Calculated properties

AlAs₆In₅ (space group P1, #1) by r2SCAN → calculated widest gap in the density of states around EF 0.405 eV, calculated energy gap between occupied and unoccupied states 0.405 eV
C₂PbSi (space group R3m, #160), Bi incorporated on the Pb sublattice (BiPb), at a (0001) biaxial strain of -1% (ordered structure's axes), site fraction 1/7 by r2SCAN → calculated widest gap in the density of states around EF 0.415 eV, calculated energy gap between occupied and unoccupied states 0.000 eV
CuAu-ordered AlGaAs2 (space group P-4m2), neutral Al-on-Ga antisite, 32-atom cell by HSE06@PBE → calculated widest gap in the density of states around EF 1.644 eV, calculated energy gap between occupied and unoccupied states 1.644 eV
Ga5Al2As7 (space group Cm) by LDA → calculated widest gap in the density of states around EF 0.541 eV, calculated energy gap between occupied and unoccupied states 0.541 eV
ordered ZnSe₀.₅Te₀.₂₅S₀.₂₅ (space group I4̄2m, #121), neutral Se monovacancy (VSe), 32-site supercell by HSEsol → calculated widest gap in the density of states around EF 2.324 eV, calculated energy gap between occupied and unoccupied states 2.324 eV
ordered KTa₀.₅Nb₀.₅O₃ (space group Fm3̄m, #225), neutral Nb monovacancy (VNb), 40-site supercell by PBEsol → calculated widest gap in the density of states around EF 1.303 eV, calculated energy gap between occupied and unoccupied states 0.000 eV [measured: undoped KTa0.5Nb0.5O3 (alloy): band gap 3.6 eV]
germanium disulfide, neutral Ge monovacancy (VGe) in a sheet, 36-site supercell by HSE06 (remark: doubtful) → calculated widest gap in the density of states around EF 1.719 eV
ordered Hf₀.₂₅Zr₀.₇₅O₂ (space group I4̄2m, #121), neutral Zr self-interstitial (Zrᵢ), 24-site supercell by PBEsol → calculated widest gap in the density of states around EF 1.571 eV, calculated energy gap between occupied and unoccupied states 0.656 eV
BiSb3Se6 (space group Cm), neutral O interstitial, 30-atom cell by HSE06@PBE → calculated widest gap in the density of states around EF 0.267 eV, calculated energy gap between occupied and unoccupied states 0.267 eV
KFeCl4 (space group P21/c), S substituting for Cl (site 2 of 4), 1 in 16 by HSE06 → calculated widest gap in the density of states around EF 2.094 eV, calculated energy gap between occupied and unoccupied states 2.094 eV, total magnetization of the cell 19 μB, maximum local spin moment 3.882 μB
ordered LiTa₀.₅Nb₀.₅O₃ (space group R3, #146), Hg incorporated on the Li sublattice (HgLi) (site 2 of 2), 1-in-8 replacement by PBE (remark: doubtful: the moment doesn't fit the electron count, so bands are partly filled on this k-mesh) → calculated widest gap in the density of states around EF 2.880 eV, calculated energy gap between occupied and unoccupied states 0.000 eV
BiSb3SeTe5, P substituting for Te (site 1 of 5) in a sheet, 10% P by r²SCAN+D4 → calculated widest gap in the density of states around EF 0.936 eV, calculated energy gap between occupied and unoccupied states 0.000 eV
O₆Pb₂ScTa (space group Amm2, #38) by PBE → calculated widest gap in the density of states around EF 2.817 eV, calculated energy gap between occupied and unoccupied states 2.817 eV
matlockite-type BaFCl (space group P4/nmm), Te substituting for Cl, 1 in 8 by r2SCAN → calculated widest gap in the density of states around EF 3.552 eV, calculated energy gap between occupied and unoccupied states 0.661 eV
ordered CdS₀.₅Se₀.₅ (space group Pmn2₁, #31) by LDA → calculated widest gap in the density of states around EF 0.587 eV, calculated energy gap between occupied and unoccupied states 0.587 eV
BaSrTi2O6 (space group Pmm2), Hf substituting for Ti (site 1 of 2), 1 in 8 by HSE06 → calculated widest gap in the density of states around EF 3.630 eV, calculated energy gap between occupied and unoccupied states 3.630 eV [measured: Ba0.5Sr0.5TiO3 (alloy, Pm-3m): optical gap 3.2 eV (film, spin-coated at 8000 rpm on Si, annealed at 850 C, Tauc plot from reflectance)]
wadsleyite (magnesium orthosilicate) by HSE06 → calculated widest gap in the density of states around EF 6.497 eV, calculated energy gap between occupied and unoccupied states 6.497 eV [measured: Mg2SiO4 (forsterite, Pnma): optical gap 7.5 eV (single crystal, onset of absorption, possibly excitonic, band gap may be higher, optical transmission)]
Ga2AlAs3 (space group Cm), neutral As-on-Al antisite, 30-atom cell by HSE06 (remark: doubtful) → calculated widest gap in the density of states around EF 0.914 eV, calculated energy gap between occupied and unoccupied states 0.914 eV
m-zirconia, neutral Zr monovacancy (VZr), 24-site supercell by PBEsol → calculated widest gap in the density of states around EF 3.125 eV, calculated energy gap between occupied and unoccupied states 0.000 eV [measured: undoped ZrO2 (P21/c): band gap 5.5 eV]
Cl₃CsLi₂ (space group Cmcm, #63), Zn incorporated on the Li sublattice (ZnLi), 1-in-8 replacement by PBEsol → calculated widest gap in the density of states around EF 3.061 eV, calculated energy gap between occupied and unoccupied states 0.584 eV
HfMg₄N₄ (space group P4̄3m, #215), C incorporated on the N sublattice (CN), 1-in-16 replacement by HSE06 → calculated widest gap in the density of states around EF 1.681 eV, calculated energy gap between occupied and unoccupied states 0.691 eV, total magnetization of the cell 1 μB, maximum local spin moment 0.343 μB
SSeSn (space group Cm, #8), Te incorporated on the Se sublattice (TeSe) (site 1 of 3), 1-in-9 replacement by HSE06 → calculated widest gap in the density of states around EF 1.508 eV, calculated energy gap between occupied and unoccupied states 1.508 eV [measured: SSeSn (alloy, P-3m1): band gap 1.59 eV (nanostructure, diffuse reflectance)]
platinum disulfide, 2D sheet by HSE06 → calculated widest gap in the density of states around EF 2.687 eV, calculated energy gap between occupied and unoccupied states 2.687 eV
ordered Ga₀.₅Al₁.₅O₃ (space group R3, #146) by HSE06 → calculated widest gap in the density of states around EF 6.719 eV, calculated energy gap between occupied and unoccupied states 6.719 eV [measured: Ga0.5Al1.5O3 (alloy, R-3c): band gap 7.88 eV (film, XPS energy-loss onset)]